First-principles data

C1 Mo3 N1 Ta1 (space group Cm) (biaxially strained by +1.5% in the (001) plane) was studied in r2SCAN, where its lattice parameter a equals 10.21 Å, its b equals 2.990 Å, its c-axis lattice parameter equals 5.099 Å, its D_calc equals 10.74 g/cm³, its nearest-neighbor distance averaged over all atoms equals 2.119 Å and its minimum distance from C to its nearest neighbors equals 2.121 Å.
Within PBEsol, Co2 Mo1 Si2 V1 (space group Pmn2₁) (biaxially strained by +1.5% in the (001) plane) is found to have a longest V bond length in the first coordination shell of 3.217 Å and a strain perpendicular to the (001) plane of -1.127 %.
A 2D sheet of O1 Pb1 (strained +1% along both in-plane axes) was studied in HSE06@PBE, where its electron affinity χ equals 1.9 eV.
A 2D sheet of Ni1 O1 (strained -1.5% along both in-plane axes) was studied in LDA (remark: doubtful), where its E_strained − E_unstrained equals 10.33 meV per atom and its average in-plane stress (tensile positive) equals -3.748 N/m.
Within PET-OMAD-S (machine-learned potential), ordered Mg₀.₅Zn₀.₅SnO₃ (space group Pm) ([010] axis strained by +1.5%, remaining dimensions unchanged) is found to have an E_strained − E_unstrained of 1.605 meV per atom and a σ_uniaxial (tensile > 0) of 2.846 GPa.
Within r2SCAN, 4H-SiC (+1% uniaxial strain parallel to [0001]) is found to have a directional harmonic mean hole mass ⟨1/mh*⟩⁻¹ of 0.678 m₀, an E_strained − E_unstrained of 1.793 meV per atom and a σ_uniaxial (tensile > 0) of 5.547 GPa. Measurements on unstrained SiC (4H, P63mc) find a hole mass of 1 m_e (300 K).
Lu1 Nb1 O4 (space group P4̄m2) (pressure: 7.5 GPa) was studied in PET-OMat-S (machine-learned potential), where its mean atomic volume equals 11 A^3/atom.
Within PBE+U, O9 Ru2 Sr1 V2 (space group Cmc2₁) is found to have a max. atomic spin moment ms of 0.170 μB.
Ta3NbC2 (space group Pm) was studied in SCAN, where its computed E_gap equals 0.0 eV.
Within r2SCAN, Al3 Rh1 (space group Pm3̄m) (remark: doubtful) is found to have an average vF of 6.062 10⁵ m/s.
Within PBEsol, Co1 Fe1 Pd1 (space group P3̄m1) is found to have a formation enthalpy of 0.1 eV atom⁻¹.
Within r2SCAN, Fe1 Ru1 Se2 Te2 (space group P2/m) (biaxially strained by +0.5% in the (100) plane) (remark: doubtful) is found to have a mean atomic volume of 20 A^3/atom.
Within r2SCAN, Ba2 I2 O1 (space group Ibam) is found to have a mean atomic volume of 37 A^3/atom.
Within GW (G0W0@PBE), LaLuO3 (space group P3m1) (remark: doubtful: the result may have an error that comes from the set-up or the analysis) is found to have a computed minimum direct band gap of 4.908 eV. Experiment gives LaLuO3 (perovskite, Pnma) an optical gap of 5.6 eV.
Within LAK, CuPdNiGa (space group F-43m) (at 2.5 GPa) is found to have a near-Fermi-level density of states (DOS, window half-width ≈ 0.2 eV) of 0.516 states/eV per atom and an average vF of 5.745 10⁵ m/s.
Hf1 N2 W1 (space group Imm2) was studied in PBE, where its D_calc equals 14.69 g/cm³, its nearest-neighbor distance averaged over all atoms equals 2.214 Å, its lattice parameter a equals 2.963 Å, its b equals 11.73 Å, its c-axis lattice parameter equals 5.079 Å and its average W-site bond length (6 nearest neighbors) equals 2.230 Å.
Co1 Ni3 Si8 (space group Pmmm) (biaxially strained by +2% in the (001) plane) was studied in GFN1-xTB (tight binding), where its mean atomic volume equals 15 A^3/atom.
Cd2 Hg1 S3 (space group I4̄m2) (biaxially strained by -1% in the (001) plane) was studied in Stillinger-Weber (force field), where its mean atomic volume equals 25 A^3/atom.
VW2 (space group Fmmm) (+0.8% biaxial strain in the (001) plane) was studied in PBEsol, where its near-Fermi-level density of states (DOS, window half-width ≈ 0.2 eV) equals 0.550 states/eV per atom, its average vF equals 6.275 10⁵ m/s, its E_strained − E_unstrained equals 2.811 meV per atom and its mean in-plane stress (negative in compression) equals 3.675 GPa.
Within PBE, ordered Ga₀.₅Al₀.₅As₀.₅Sb₀.₅ (space group P3m1) (remark: doubtful) is found to have a c44 of 25.93 GPa, a νH of 0.273, an estimated Vickers hardness (empirical correlation) of 4.232 GPa, an aggregate compressional wave velocity VP of 4.460 km s⁻¹, a shear sound speed (polycrystalline) of 2.493 km s⁻¹ and a Debye temperature derived from elastic moduli of 275.4 K.
Within rev-vdW-DF2, ordered PdGe₀.₅Si₀.₅ (space group P2₁) (biaxially strained by -1.6% in the (001) plane) is found to have a computed E_gap of 0.0 eV.
Within r2SCAN, Zr3TaC4 (space group Pm-3m) is found to have a formation enthalpy of -1.0 eV atom⁻¹.
ordered InGa₀.₅Al₀.₅O₃ (space group R3) (+2% uniaxial strain parallel to [0001]) was studied in PBEsol, where its effective mass of electrons equals 0.23 m₀.
Within r²SCAN+D3(BJ), Cd1 Na1 Sb1 (space group Pnma) (ε_biax = +2.4% in the (100) plane, all other strains zero) is found to have an E_strained − E_unstrained of 9.454 meV per atom and a mean in-plane stress (negative in compression) of 2.256 GPa.
Within PBEsol, Ni8SiGe7 (space group Pm) (+2.4% biaxial strain in the (001) plane) (remark: doubtful: the average over energy may be far from the value at the Fermi level itself, and can even change the other way) is found to have a near-Fermi-level density of states (DOS, window half-width ≈ 0.4 eV) of 0.297 states/eV per atom.
Within PBEsol, CsTlSnF6 (space group P3m1) is found to have a computed minimum direct band gap of 4.974 eV.
KLuS2 (space group R-3m) (-1.5% biaxial strain in the (10-10) plane) was studied in r2SCAN, where its computed minimum direct band gap equals 3.463 eV.
Ni1 Se1 (space group P4₂/mmc) was studied in PBEsol, where its lowest optical phonon frequency at Γ (imaginary shown as negative) equals 119.8 1/cm.
Co2 Ni1 Pd1 Pt2 (space group C2/m) (biaxially strained by +1% in the (001) plane) was studied in BLYP, where its total magnetic moment per atom equals 0.9 μ_B/atom.
Within PBE, w-BAs (biaxially strained by +1.2% in the (0001) plane) is found to have a mean atomic volume of 14 A^3/atom. As measured, unstrained BAs (F-43m) has a volume of 13.63 Å³/atom (diffraction).
LaScO3 (space group P3m1) was studied in PBE, where its directional harmonic mean hole mass ⟨1/mh*⟩⁻¹ equals 1.924 m₀.
Ba2SnTiO6 (space group P4/mmm) was studied in revPBE, where its computed E_gap equals 1.9 eV.